orthorhombic BaSnZr$_{2}$O$_{6}$ [Pmm2, No. 25] / DFT (PBEsol) / electron effective mass 0.77 m_e
Sr5SnO6, sheet / HSE06@PBE (remark: doubtful) / electron affinity 0.9 eV
trigonal ordered WS$_{0.75}$Se$_{1.25}$ [P3m1, No. 156], +2.25% uniaxial strain along [0001] / r²SCAN+D3(BJ) / volume 20 Å³/atom
trigonal LuF$_{3}$ [P$\bar{3}$m1, No. 164] / DFT (PBEsol) / lattice constant a 3.868 Å / lattice constant c 4.270 Å / density 6.963 g/cm³ / mean distance to the nearest neighbour 2.208 Å / shortest distance from Lu to its first shell of neighbours 2.135 Å / longest distance from Lu to its first shell of neighbours 2.280 Å [expt.: LuF3 (Pnma): density = 8.3 g/cm³]
ZnTe / DFT (PBE) (remark: without LO-TO splitting) / highest zone-center phonon 169 cm-1 [expt.: highest zone-centre phonon = 177 cm⁻¹ (zinc blende, single crystal, 300 K, off-resonance Raman)]
cubic ordered Si$_{0.25}$Ge$_{0.75}$C [P$\bar{4}$3m, No. 215], +3% biaxial strain in the (111) plane / MACE-MPA-0 (machine-learned potential) / energy relative to the unstrained cell 26.87 meV/atom / mean in-plane stress, positive in tension 11.66 GPa
orthorhombic ordered TaAs$_{0.5}$P$_{0.5}$ [Pmm2, No. 25] / DFT (PBEsol) (remark: doubtful: it includes the strain energy of another functional's geometry) / energy relative to the P-6m2 order with 25% unlike pairs 9.705 meV/atom
tetragonal Zn$_{2}$SiO$_{4}$ [I$\bar{4}$2m, No. 121] / DFT (LDA) / volume 12 Å³/atom [expt.: Zn2SiO4 (R-3): volume = 12.52 Å³/atom (diffraction)]